Computed values

r2SCAN+rVV10 gives BaAg₂RuCl₈ (space group P1̄) a volume per atom of 24.0 A^3/atom.
DFT-r2SCAN predicts that Ca₃Mg₇Sn₄ (space group C2/m) has a volume per atom of 25.8 A^3/atom.
r2SCAN+U predicts that Zn2FeWO6 (space group P1) has a volume per atom of 10.9 A^3/atom.
r2SCAN+rVV10 gives FrLiHgPo₂ (space group Cmme) a volume per atom of 38.6 A^3/atom.
r2SCAN+U predicts that AcCoSeO₆ (space group P312) has a volume per atom of 12.6 A^3/atom.
r2SCAN+rVV10 predicts that La3CBr5 (space group C2/c) has a volume per atom of 29.9 A^3/atom.
In experiments on VCo3 (P6/mmm), the volume is 11.21 Å³/atom (diffraction). DFT-r2SCAN gives VCo₃ (space group P6₃/mmc) a volume per atom of 10.8 A^3/atom.
DFT-r2SCAN gives MgRh2Bi (space group P4/mmm) a volume per atom of 16.8 A^3/atom.
DFT-r2SCAN gives CaLa2Rh (space group R-3m) a volume per atom of 36.8 A^3/atom.
DFT-r2SCAN gives Sc₃Ni₂In₄ (space group P6̄) a volume per atom of 19.2 A^3/atom.
r2SCAN+rVV10 predicts that C₁₂H₁₆N₂ (space group P2₁/c) has a volume per atom of 8.7 A^3/atom.
DFT-r2SCAN predicts that Ca₂MnNi₂ (space group C2/m) has a volume per atom of 19.7 A^3/atom.